DFT results

BaP3 in No. 12; PET-OMat-S (machine-learned potential) (remark: without LO-TO splitting); highest Γ-point phonon frequency 423 cm^-1
KBTiO4 in I-4; r²SCAN (remark: doubtful: two programs disagree under PBEsol); electron effective mass m* 4.21 m₀
Sc2Co2MnFeGe4 in C222; rMS-RPBEl (remark: not the ground state); net magnetic moment μ 0.78 Bohr magnetons per atom
PdCuGa2 in P4/mmm; RPA@r²SCAN; heat of formation -0.35 eV per atom
LaAu2Ga2 in I4/mmm; SOGGA; bulk modulus 106 GPa
hcp scandium; HSE06; mean atomic volume 25.2 Å3/atom; vs experiment: volume = 24.81 Å³/atom (diffraction)
WHf3S8 in P-6m2; HSE06+D3(BJ); bulk modulus 57 GPa
NbTa5C4 in No. 83, at 1.5 GPa; LDA+SOC; density of states within about 0.2 eV of the Fermi energy 0.416 states/eV per atom
RhIr2P3I5Cl in No. 8; r²SCAN+D3(BJ) (remark: doubtful: the gap is so narrow that the bands may be inverted); reciprocal of the direction-averaged inverse hole effective mass 0.559 m₀
ZnCdMg2O4 in No. 156; PET-OMat-S (machine-learned potential); mean atomic volume 13.4 Å3/atom
Cd3Hg2S2Te3 in No. 44; HISS; electron effective mass m* 0.09 m₀
Zr2HfSe3Te3 in No. 8; BEEF-vdW; heat of formation -1.08 eV per atom
Zn4HgSSe4 in No. 160, -1% biaxial strain in the (10-10) plane; HSE06; wavenumber of the lowest-lying optical phonon at the Brillouin zone centre (negative if imaginary) 24.71 cm^-1
lithium potassium sulfate in No. 216; vdW-DF2; mean atomic volume 16.5 Å3/atom; vs experiment: KLiSO4 (P63): volume = 14.12 Å³/atom (diffraction)
V3ZrN4 in No. 139; HSE06; computed VBM–CBM gap 0.00 eV
Zr3SSeTe4 in P3m1, +1% biaxial strain in the (0001) plane; HSE03+SOC; density of states within about 0.2 eV of the Fermi energy 0.128 states/eV per atom